CaLaFe2O6 (P-1): theory against experiment

### Volume
| source | value | notes |
|---|---|---|
| r²SCAN | 11.46 Å³/atom | calculated |
| lab | 12.11 Å³/atom | diffraction |